trigonal RbPbIrH6 (#156) (in the unit cell of KPbIrH6) was studied in r²SCAN, where its εs equals 22.
tetragonal In4GeSb2Se (#121) (in the unit cell of In4GeSb2Te) was studied in GGA-PBEsol, where its minimum optical phonon frequency ω_min at the Γ point (imaginary modes negative) equals 42.19 cm-1.
Within HSE06, LiAgF2 (R-3m) is found to have a cell length a of 3.024 angstrom, a lattice constant c of 18.71 angstrom, a ρ_calc of 5.137 g cm⁻³ and a ⟨dNN⟩ of 2.047 angstrom.
fluorite-type PtGa2 (#225) (+1% uniaxial strain parallel to [001]) was studied in GGA-PBEsol, where its volume per atom equals 17 Å^3/atom. Measurements on unstrained PtGa2 (Fm-3m) find a volume of 17.21 Å³/atom (diffraction).
Within MACE-MPA-0 (machine-learned potential), Mg3ZnSTe3 (R3m) is found to have a shear modulus (VRH average) of 16.30 GPa, a VRH-averaged elastic modulus E of 43.57 GPa, a single-crystal elastic constant C11 of 70.65 GPa, a single-crystal elastic constant C12 of 33.55 GPa, a single-crystal elastic constant C13 of 28.33 GPa and a single-crystal elastic constant C33 of 77.06 GPa.
tetragonal LaHg3Al (#107) (biaxial ε∥ = -1%, (001) plane) was studied in SevenNet-l3i5 (machine-learned potential) (remark: without LO-TO splitting), where its highest phonon wavenumber at q = 0 (without LO–TO splitting) equals 268 cm-1.
Within SG4, YGaCO (R-3m) is found to have a hole effective mass (harmonic mean over directions) of 0.292 m0.
cubic SrSiO3 (#221) (5 GPa) was studied in PBEsol+D3, where its volume per atom equals 10 Å^3/atom. In the lab, SrSiO3 (C2/c) at ambient pressure shows a volume of 14.92 Å³/atom (293 K, diffraction).
Within GGA-PBEsol, tetragonal TiPdIrAu (#119) is found to have a room-temperature resistivity of 17 μΩ·cm.
Within r²SCAN, MgTlBiCl6 (P312) (remark: doubtful) is found to have an electron effective mass of 0.93 m0.
tetragonal SnPbTi2O6 (#107) was studied in r²SCAN+rVV10, where its hole effective mass (harmonic mean over directions) equals 0.637 m0.
hexagonal Sc4C2SbP (#187) was studied in r²SCAN+rVV10, where its DOS near EF (about ±0.2 eV) equals 0.223 states/eV per atom.
Within PET-OMat-S (machine-learned potential), Na3MoO3F3 (R3) (-1.5% biaxial strain in the (0001) plane) is found to have an energy relative to the unstrained structure of 1.797 meV per atom and an average in-plane stress (tensile positive) of -1.379 GPa.
Within PET-OMAD-S (machine-learned potential), monoclinic Hf3Zr3As3PN2 (#8) is found to have a shear modulus (VRH average) of 95.44 GPa, a VRH-averaged elastic modulus E of 237.2 GPa, a highest Γ-point phonon frequency of the simulation cell of 448.9 cm-1, a ΔE_mix vs. R3m HfZrAsP and R3m HfZrAsN of 47.60 meV per atom, a Poisson's ratio νH in the Hill approximation of 0.243 and an aggregate compressional wave velocity VP of 5.522 km/s.
Be2Hg2STe3 (Pmm2) was studied in BLYP+D4 (remark: without LO-TO splitting), where its highest phonon wavenumber at q = 0 (without LO–TO splitting) equals 486 cm-1.
tetragonal BaAgO2 (#123) was studied in HSE06, where its volume per atom equals 17 Å^3/atom.
Within HSE06, ZrHf2CuN (P4/mmm) is found to have a DOS near EF (about ±0.2 eV) of 0.319 states/eV per atom, a shear modulus (VRH average) of 104.5 GPa, a VRH-averaged elastic modulus E of 258.5 GPa, a single-crystal elastic constant C11 of 339.9 GPa, a single-crystal elastic constant C12 of 83.10 GPa and a single-crystal elastic constant C13 of 72.11 GPa.
trigonal Sc2H2ClBr3 (#156) was studied in r²SCAN+D3(BJ), where its minimum optical phonon frequency ω_min at the Γ point (imaginary modes negative) equals 20.60 cm-1.
Within r²SCAN+D3(BJ)-ATM, KZnSO4F (C2/c) is found to have an electron effective mass of 0.53 m0.
monoclinic ordered Lu2S2Te0.5Se0.5 (#12) was studied in HSE06, where its volume per atom equals 27 Å^3/atom.
Within LDA, 2H-CuAlO2 (biaxial ε∥ = +1.6%, (10-10) plane) is found to have an energy relative to the unstrained structure of 7.655 meV per atom and an average in-plane stress (tensile positive) of 7.732 GPa.
Within LDA, tetragonal ordered In0.75Ga0.25As (#115) (in the unit cell of In3GaSb4) is found to have a calculated band-gap energy of 0.0 eV. When unstrained In0.75Ga0.25As (alloy, F-43m) is measured, the band gap is 0.57 eV (12 K, band-to-band photoluminescence peak).
tetragonal MgLa3Y2 (#123) was studied in vdW-DF2, where its DOS near EF (about ±0.2 eV) equals 1.581 states/eV per atom.
orthorhombic ScNi4Ga (#65) was studied in GGA-PBEsol, where its minimum optical phonon frequency ω_min at the Γ point (imaginary modes negative) equals 81.87 cm-1.
Within HSE06, monoclinic CsKPb2O3 (#5) is found to have a calculated band-gap energy of 2.6 eV.
tetragonal LiCd2AlSe4 (#82) was studied in r²SCAN+D4, where its hole effective mass (harmonic mean over directions) equals 0.472 m0.
Within MACE-MPA-0 (machine-learned potential), YLuO2H2 (P-4m2) is found to have a minimum optical phonon frequency ω_min at the Γ point (imaginary modes negative) of 81.74 cm-1.
Within optB88-vdW, trigonal W2MnS4Se2 (#156) (remark: not the ground state) is found to have a DOS near EF (about ±0.2 eV) of 0.266 states/eV per atom, a spin polarization near the Fermi level of 66.72 % and a max. atomic spin moment ms of 1.252 μ_B.
cubic CrFeCoSi (#216) was studied in optB86b-vdW (remark: doubtful), where its net magnetic moment μ equals 0.6 μB/atom. As measured, CrFeCoSi (alloy, Fm-3m) has a saturation moment per atom of 0.705 μB (saturation magnetization).
MoAs2 (C2/m) (-0.8% biaxial strain in the (001) plane) was studied in r²SCAN (remark: without LO-TO splitting), where its highest phonon wavenumber at q = 0 (without LO–TO splitting) equals 310 cm-1.
Within PET-OMAD-S (machine-learned potential), stannite-type Cu2HgGeS4 is found to have a volume per atom of 19 Å^3/atom. When Cu2HgGeS4 (I-42m) is measured, the volume is 19.84 Å³/atom (diffraction).
Within WC, rhombohedral Na3LuI6 (#146) is found to have a calculated direct gap Eg,dir of 3.564 eV.